[PBE] Ir2ZnB2 [I4/mmm]: atomic volume = 11.4 A^3/atom [measured: volume = 11.08 Å³/atom (diffraction)]
[r2SCAN+D3(BJ)] Hf2S3Se3 [Pm], two-dimensional (2D) nanosheet, 1L (remark: doubtful): ionization energy = 5.92 eV
[vdW-DF-cx] AgPS3 (110) [C2/m], film thickness 11.3 Å: CBM depth below vacuum = 4.07 eV
[r2SCAN] AgLi3 [Fm-3m]: N(E) within ~0.4 eV of E_F = 0.348 states/eV per atom, G_VRH = 7.62 GPa, Young's modulus (Voigt–Reuss–Hill average) = 20.87 GPa, ν_H = 0.369
[r2SCAN] CdCl2, two-dimensional (2D) nanosheet: calculated largest spacing between adjacent energy levels near the Fermi level = 4.655 eV, calculated occupied-unoccupied gap = 4.655 eV
[PBE] Hg5SSe2Te2 [R3m] (remark: without LO-TO splitting): highest-frequency Γ mode without LO–TO splitting = 229 cm-1
[r2SCAN] MoSeTe [R3m]: harmonic average of the effective mass of holes over crystal directions = 0.985 m_0
[PET-MAD-S 1.6 (machine-learned potential)] Ga2In4P3Sb3 [C2]: G_VRH = 29.17 GPa, Young's modulus (Voigt–Reuss–Hill average) = 74.27 GPa, ν_H = 0.273, Vickers hardness H_V from an empirical formula = 4.405 GPa, isotropic aggregate V_P = 4.221 km s⁻¹, aggregate shear-wave velocity V_S = 2.358 km s⁻¹
[r2SCAN+rVV10] ReRuB4 [P-6m2], neutral Re vacancy, 24-atom cell, from the pure elements (remark: doubtful: it includes the strain energy of another functional's geometry): defect formation enthalpy ΔH_f = 6.16 eV
[PET-OMat-S (machine-learned potential)] GePd2Si [Pmn2_1] (remark: without LO-TO splitting): highest-frequency Γ mode without LO–TO splitting = 348 cm-1
[LDA] BiSbSeTe2 [R3m], two-dimensional (2D) nanosheet, layer count 2: electron effective mass m* = 0.09 m_0
[PBE] CuAu-ordered InGaSb2 [P-4m2], neutral Sb-on-Ga antisite, 32-atom cell (remark: doubtful): net magnetic moment of the simulation cell (spin only) = 0.464 μ_B, largest on-site spin moment = 0.103 μ_B
[PBEsol] WC-type MoP (11-20), film thickness 11.2 Å: surface energy σ = 2.71 J/m^2
[PBE] ILi, thin (001)-oriented layer, ~15 Å thick, outermost Li replaced by Na: ionization energy = 5.71 eV
[PBEsol] Co7Ge6Hf4 [Im-3m], titanium incorporated on the hafnium sublattice, 12.5% Ti-doped: N(E) within ~0.4 eV of E_F = 0.472 states/eV per atom
[PBEsol] RhCo [P-6m2] (remark: doubtful): N(E) within ~0.4 eV of E_F = 1.248 states/eV per atom
[PET-OMat-S (machine-learned potential)] WCu5 [P6322], (10-10) surface, 3.9 Å film: surface energy σ = 1.83 J/m^2
[PBE+rVV10L] CrSi [P213], (001) surface, 11.4 Å film (remark: doubtful): calculated E_gap = 0.00 eV [measured: bulk CrSi (P213): band gap = 0 eV (metallic, no gap)]
[PBEsol] Cs5H2KTe2 [I4/mmm]: formation enthalpy = -0.70 eV atom⁻¹
[PET-OMat-S (machine-learned potential)] Bi4BrCl3O4 [Amm2], neutral bismuth interstitial, 24-atom cell, μ_i = μ_i(pure element): defect formation enthalpy ΔH_f = 2.85 eV
[LDA] O2Si, thin (0001)-oriented layer, ~13 Å thick, outermost O replaced by S: ionization energy = 7.13 eV
[PBEsol] Al3Ni [C2/m]: calculated E_gap = 0.00 eV [measured: Al3Ni (Pnma): band gap = 0 eV (metallic, no gap)]
[PBE] Ge2HfSi2Ti [F222] (remark: doubtful: it includes the strain energy of another functional's geometry): formation enthalpy = -0.43 eV atom⁻¹
[HSE06@PBE] In2Al2P3Bi [Pm]: calculated largest spacing between adjacent energy levels near the Fermi level = 0.774 eV, calculated occupied-unoccupied gap = 0.774 eV